First-principles data

| Crystal | Space group | Case | Method | Result | expt. |
|---|---|---|---|---|---|
| BaAl2O4 | No. 182 | [1-100]–[0001] shear strain: +1.8% | r²SCAN | frequency of the lowest Γ-point optical mode (negative values denote imaginary frequencies) 60.13 cm⁻¹; orientationally averaged electronic relative permittivity ε_r,∞ 2.855; direction-averaged n(0) 1.690 | unstrained BaAl2O4 (P63): refractive index 1.683 (at 589 nm) |
| SbSBr | No. 12 | 4 GPa | DFT-LDA | frequency of the lowest Γ-point optical mode (negative values denote imaginary frequencies) 57.78 cm⁻¹ | - |
| BaAlIn3 | No. 107 | - | GGA-PBEsol | frequency of the lowest Γ-point optical mode (negative values denote imaginary frequencies) 39.26 cm⁻¹; 300 K lattice-scattering resistivity in the basal plane 17.07 micro-ohm cm; phonon contribution to the c-axis resistivity at 300 K 45.32 micro-ohm cm; electron-phonon coupling parameter 0.248; electron MFP at 300 K 14.13 nm | - |
| SnGeSi | No. 164 | [11-20]–[1-100] shear strain: +5.4% | GGA-PBEsol | frequency of the lowest Γ-point optical mode (negative values denote imaginary frequencies) 38.29 cm⁻¹ | - |
| PtAu4 | I4/m | -1.5% biaxial strain in the (100) plane | PET-OMAD-S (machine-learned potential) | frequency of the lowest Γ-point optical mode (negative values denote imaginary frequencies) 83.18 cm⁻¹ | - |
| Ba2Al2Se5 | No. 164 | - | HSE06+D3 | frequency of the lowest Γ-point optical mode (negative values denote imaginary frequencies) 48.14 cm⁻¹ | - |
| Ba2GaAl | No. 160 | biaxial ε_∥ = +4.5%, (0001) plane | HSE | frequency of the lowest Γ-point optical mode (negative values denote imaginary frequencies) 44.33 cm⁻¹ | - |
| CaMgAsCl | R-3m | at 3 GPa | DFT-LDA | frequency of the lowest Γ-point optical mode (negative values denote imaginary frequencies) 91.12 cm⁻¹ | - |
| BeCu2SnTe4 | No. 82 | - | r²SCAN | frequency of the lowest Γ-point optical mode (negative values denote imaginary frequencies) 59.73 cm⁻¹; directionally averaged lattice thermal conductivity κ_L at 300 K 8.560 W m⁻¹ K⁻¹; κ_L (⊥ c, 300 K) 8.852 W m⁻¹ K⁻¹; c-axis component of the lattice thermal conductivity tensor at 300 K 7.976 W m⁻¹ K⁻¹; orientation-averaged phonon thermal conductivity at 300 K for isotopically pure material 8.786 W m⁻¹ K⁻¹ | - |
| LaYInZn | No. 216 | - | PBEsol+SOC | frequency of the lowest Γ-point optical mode (negative values denote imaginary frequencies) 93.46 cm⁻¹ | - |
| BaMgOPo | No. 186 | - | HSE | frequency of the lowest Γ-point optical mode (negative values denote imaginary frequencies) 36.13 cm⁻¹ | - |
| Sc4Sb3S | No. 65 | lattice fixed to that of Sc4As3S | GGA-PBEsol | frequency of the lowest Γ-point optical mode (negative values denote imaginary frequencies) 73.80 cm⁻¹ | - |
| Zn4SeSPo2 | I-4 | - | HSEsol | frequency of the lowest Γ-point optical mode (negative values denote imaginary frequencies) 52.34 cm⁻¹ | - |
| CuAg8 | I4/mmm | - | GGA-PBEsol | frequency of the lowest Γ-point optical mode (negative values denote imaginary frequencies) 85.18 cm⁻¹ | - |
| VFeCoSn | F-43m | - | DFT-LDA | frequency of the lowest Γ-point optical mode (negative values denote imaginary frequencies) 160.7 cm⁻¹ | - |
| ZrNbSn | No. 139 | biaxial ε_∥ = +2%, (110) plane | r²SCAN | frequency of the lowest Γ-point optical mode (negative values denote imaginary frequencies) 83.80 cm⁻¹ | - |
| CaAuZn2 | No. 160 | - | HSE | frequency of the lowest Γ-point optical mode (negative values denote imaginary frequencies) 49.44 cm⁻¹ | - |
| BaNi2Si | Pmmn | - | GGA-PBEsol | frequency of the lowest Γ-point optical mode (negative values denote imaginary frequencies) 52.43 cm⁻¹ | - |
| LaBrClI | Pm | +3.38% shear strain between [100] and [010] | GGA-PBEsol | frequency of the lowest Γ-point optical mode (negative values denote imaginary frequencies) 62.46 cm⁻¹ | - |
| BaSrGe | No. 216 | - | GGA-PBEsol | frequency of the lowest Γ-point optical mode (negative values denote imaginary frequencies) 96.10 cm⁻¹ | - |
| NiCuSb2 | No. 164 | biaxial ε_∥ = +2%, (11-20) plane | HSE | frequency of the lowest Γ-point optical mode (negative values denote imaginary frequencies) 101.1 cm⁻¹ | - |
| Mg2Rh3In | No. 65 | uniaxial strain ∥ [100]: -0.75% | HSE | frequency of the lowest Γ-point optical mode (negative values denote imaginary frequencies) 92.47 cm⁻¹ | - |
| MgHfIrGa | No. 216 | - | SevenNet-l3i5 (machine-learned potential) | frequency of the lowest Γ-point optical mode (negative values denote imaginary frequencies) 40.58 cm⁻¹ | - |
| Ba2CN2I2 | C2/m | - | GGA-PBEsol | frequency of the lowest Γ-point optical mode (negative values denote imaginary frequencies) 54.11 cm⁻¹; directionally averaged lattice thermal conductivity κ_L at 300 K 1.040 W m⁻¹ K⁻¹; orientation-averaged phonon thermal conductivity at 300 K for isotopically pure material 1.039 W m⁻¹ K⁻¹; orientationally averaged electronic relative permittivity ε_r,∞ 3.941; direction-averaged n(0) 1.985 | - |
| Li5InO4 | No. 10 | - | SevenNet-l3i5 (machine-learned potential) | frequency of the lowest Γ-point optical mode (negative values denote imaginary frequencies) 121.1 cm⁻¹ | - |
| 2H-SnS2 | - | - | rev-vdW-DF2 | frequency of the lowest Γ-point optical mode (negative values denote imaginary frequencies) 194.2 cm⁻¹; directionally averaged lattice thermal conductivity κ_L at 300 K 9.373 W m⁻¹ K⁻¹; κ_L (⊥ c, 300 K) 12.85 W m⁻¹ K⁻¹; c-axis component of the lattice thermal conductivity tensor at 300 K 2.414 W m⁻¹ K⁻¹; orientation-averaged phonon thermal conductivity at 300 K for isotopically pure material 9.554 W m⁻¹ K⁻¹ | SnS2 (P-3m1): thermal conductivity 3.45 W/(m K) (nanostructure, 16 nm, in the basal plane, 295 K, microfabricated thermoelectric measurement platform) |
| SnBiO2Cl | No. 107 | - | rev-vdW-DF2 | frequency of the lowest Γ-point optical mode (negative values denote imaginary frequencies) 87.32 cm⁻¹; directionally averaged lattice thermal conductivity κ_L at 300 K 4.978 W m⁻¹ K⁻¹; κ_L (⊥ c, 300 K) 6.912 W m⁻¹ K⁻¹; c-axis component of the lattice thermal conductivity tensor at 300 K 1.109 W m⁻¹ K⁻¹; orientation-averaged phonon thermal conductivity at 300 K for isotopically pure material 5.010 W m⁻¹ K⁻¹ | - |
| RbNaH2I4 | No. 23 | - | HISS | frequency of the lowest Γ-point optical mode (negative values denote imaginary frequencies) -139.1 cm⁻¹ | - |
| MoWO6 | No. 85 | - | r²SCAN | frequency of the lowest Γ-point optical mode (negative values denote imaginary frequencies) -185.3 cm⁻¹ | - |
| La2Zn3NiAl2 | No. 156 | - | PET-OMat-S (machine-learned potential) | frequency of the lowest Γ-point optical mode (negative values denote imaginary frequencies) 70.03 cm⁻¹ | - |
| LiPd2Cu9 | No. 164 | - | GGA-PBEsol | frequency of the lowest Γ-point optical mode (negative values denote imaginary frequencies) 89.44 cm⁻¹ | - |
| YCuSnSe2S | No. 9 | biaxial ε_∥ = +1.2%, (100) plane | GGA-PBEsol | frequency of the lowest Γ-point optical mode (negative values denote imaginary frequencies) 36.17 cm⁻¹ | - |